DFT results

IrPtGe2 (iridium platinum germanide) (space group Pmc21) (under biaxial strain of -3.6% in the (010) plane) was studied in PBEsol, where its density of states within about 0.2 eV of the Fermi level equals 0.161 states/eV per atom.
Within LDA, Mo2PtAg intermetallic (space group Pmm2) (uniaxially strained by -2.4% along [010]) is found to have a lattice constant a of 2.711 Å, a lattice constant b of 4.378 Å, a lattice constant c of 5.001 Å, a density of 13.85 g/cm³, a mean distance to the nearest neighbour of 2.675 Å and a shortest distance from Ag to its first shell of neighbours of 2.687 Å.
Within PET-OMat-S (machine-learned potential), cubic GaP (ε_biax = -3% in the (001) plane, all other strains zero) is found to have a lowest optical phonon at the zone centre (negative if imaginary) of 369.6 cm⁻¹.
Within PBEsol, Na2CuCl3 (space group P-3m1) (at 6 GPa) is found to have a lattice constant a of 3.677 Å, a lattice constant c of 8.859 Å, a density of 3.456 g/cm³, a mean distance to the nearest neighbour of 2.559 Å, a shortest distance from Cu to its first shell of neighbours of 2.476 Å and a longest distance from Cu to its first shell of neighbours of 2.476 Å.
Within PET-OMAD-S (machine-learned potential), Cd1 Hg1 S1 Te1 (space group R3m) is found to have a bulk modulus of 46 GPa.
Within Tersoff (force field), Ge1 Si1 (space group R-3m) (under biaxial strain of +1% in the (0001) plane) is found to have an energy relative to the unstrained cell of 2.613 meV/atom and a mean in-plane stress, positive in tension of 1.941 GPa.
Within PBE+D4, InGaN2 (indium gallium nitride) (space group P-4m2) (uniaxially strained by +3% along [110]) is found to have a volume of 14 Å³ per atom.
Within PBE, Sc2PbZrO6 (scandium lead zirconium oxide) (space group Pmn21) (uniaxially strained by +1.5% along [100]) (remark: doubtful) is found to have an electron effective mass of 5.49 electron masses.
Within rigid-ion Morse (force field), O6 Si2 Sn1 (space group C2) (under biaxial strain of -1.2% in the (010) plane) (remark: doubtful: it relaxed to a cell whose proportions differ from the given one's by over 8%) is found to have a volume of 14 Å³ per atom.
Within r2SCAN, HgSb3 (mercury antimonide) (space group I4/mmm) is found to have a calculated band gap of 0.0 eV.
As1 P1 Sn1 Zn1 (space group I212121) was studied in PET-OMAD-S (machine-learned potential), where its volume equals 24 Å³ per atom.
Within PBE, PbAl2ZrO6 (space group P4/mmm) is found to have a calculated smallest direct gap of 2.617 eV.
Within HSE06@PBE, hexagonal GeSb4Te7 (space group P-3m1) (applied [11-20]–[0001] shear of +4.5%) (remark: doubtful: the step to a band edge, which was taken from another method's bands, may not hold here) is found to have a calculated band gap of 0.2 eV. Experiment gives GeSb4Te7 (amorphous) an optical gap of 0.5 eV (film, optical transmission).
fcc Li was studied in PBE, where its density equals 0.569 g/cm³, its mean distance to the nearest neighbour equals 3.060 Å, its lattice constant a equals 4.327 Å and its mean distance from the Li site to its 12 nearest neighbours equals 3.060 Å. Measurements on Li (Fm-3m) find a density of 0.5445 g/cm³ (ccp, 78 K) and a = 4.404 Å (compiled diffraction value).
B1 PbS was studied in PBEsol, where its calculated band gap equals 0.2 eV. As measured, it has a band gap of 0.41 eV (powder, diffuse reflectance).
WMo3Ir2Pt2 (space group Pmm2) was studied in PBE (remark: doubtful: it includes the strain energy of another functional's geometry), where its formation energy equals -0.3 eV per atom.
Within PBE, VIrSb (vanadium iridium antimonide) (space group Pbca) is found to have a lattice constant a of 6.329 Å, a lattice constant b of 7.254 Å and a lattice constant c of 9.435 Å.
Ge2 Si3 Sn5 (space group R3m) (uniaxially strained by +3% along [0001]) was studied in PBE, where its mean transverse strain equals -0.621 %.
rhombohedral LaGaO3 (space group R-3c) was studied in PBE, where its volume equals 12 Å³ per atom. In experiments on it, the volume is 11.91 Å³/atom (diffraction).
S2 Se1 Zn3 (space group Cc) (uniaxially strained by -1.6% along [100]) was studied in WC, where its calculated band gap equals 2.2 eV.
Within HSE06@PBE, Al3 As2 Sb1 (space group Imm2) (under biaxial strain of -1% in the (001) plane) is found to have a calculated band gap of 1.6 eV.
As1 Cl1 Ta1 (space group R3m) (at 1 GPa) was studied in r2SCAN+rVV10, where its density of states within about 0.2 eV of the Fermi level equals 0.436 states/eV per atom.
Within LDA, O4 Si1 Sn1 (space group C2) is found to have a lattice constant a of 5.164 Å, a lattice constant b of 9.246 Å, a lattice constant c of 8.696 Å, a density of 3.372 g/cm³, a mean distance to the nearest neighbour of 1.690 Å and a β of the conventional cell of 90.26 °.
Within RPBE+D3, LiIn2H6 (lithium indium hydride) (space group P321) is found to have a calculated band gap of 0.0 eV.
Within vdW-DF-cx, As2 Ga1 I2 V1 (space group Cm) is found to have a density of states within about 0.2 eV of the Fermi level of 0.467 states/eV per atom, a spin polarisation near the Fermi level of 32.32 % and a largest spin moment on one atom of 0.756 μB.
C1 Si1 Zr2 (space group Pmc21) was studied in PBEsol, where its volume equals 14 Å³ per atom.
Within r2SCAN+rVV10, HfSnSe2Te2 (space group P3m1) is found to have a volume of 29 Å³ per atom.
PbSnO3 (space group P4mm) was studied in PBEsol, where its density equals 9.045 g/cm³, its mean distance to the nearest neighbour equals 2.135 Å, its lattice constant a equals 4.076 Å and its mean distance from the Sn site to its 5 nearest neighbours equals 2.044 Å. In the lab, PbSnO3 (phase not stated) shows a density of 8.1 g/cm³.
Within PBE, NbO2 (space group I41/amd) (at 6 GPa) is found to have a density of states within about 0.2 eV of the Fermi level of 0.242 states/eV per atom.
Ge2SnC3 (space group P3m1) was studied in MACE-MPA-0 (machine-learned potential), where its bulk modulus equals 137 GPa.
Within r2SCAN, beta-tridymite SiO2 (space group P63/mmc) (+1.6% biaxial strain in the (10-10) plane) (remark: doubtful) is found to have a hole mass (harmonic mean over directions) of 1.450 m_e and an energy relative to the unstrained cell of 6.348 meV/atom.
Within r2SCAN, C1 Hf2 N3 Nb2 (space group I4/mmm) (at 10 GPa) is found to have a density of states within about 0.2 eV of the Fermi level of 0.344 states/eV per atom.